Measurements on Si2N2O (Cmc21) find a formation enthalpy of -887.5 kJ/mol (sinoite, 298.15 K). Calculations on sinoite (Si$_2$N$_2$O) with LDA (remark: doubtful: it includes the strain energy of another functional's geometry) yield a heat of formation of -2.05 eV atom⁻¹. Calculations on a 2D sheet of HfPtS$_2$Se$_2$ (space group Pm) (1L) with PET-MAD-S 1.6+D3(BJ) (machine-learned potential) yield a heat of formation of -0.93 eV atom⁻¹. Calculations on Sn2SiGe3 (space group Cm) with PET-OMat-S (machine-learned potential) yield a heat of formation of 0.06 eV atom⁻¹. In experiments on NaH3SO5 (Cc), the formation enthalpy is -1421 kJ/mol (298.15 K, critically evaluated thermochemical data). With PBEsol, we obtain for NaH$_3$SO$_5$ (space group Cc) a heat of formation of -1.46 eV atom⁻¹. With MACE-MPA-0 (machine-learned potential), we obtain for AgZn2 (space group P63/mmc) a heat of formation of -0.03 eV atom⁻¹. Calculations on Cs$_2$LiGaHF$_5$ (space group Cm) with PBEsol yield a heat of formation of -2.43 eV atom⁻¹. Calculations on CdSnO$_3$ (space group C2/m) with MACE-MPA-0 (machine-learned potential) yield a heat of formation of -1.51 eV atom⁻¹. When TiSi (Pnma) is measured, the formation enthalpy is -143 kJ/mol, or -0.741 eV/atom (mass spectrometry). Calculations on TiSi (space group Cmmm) with r2SCAN+rVV10 yield a heat of formation of -0.56 eV atom⁻¹.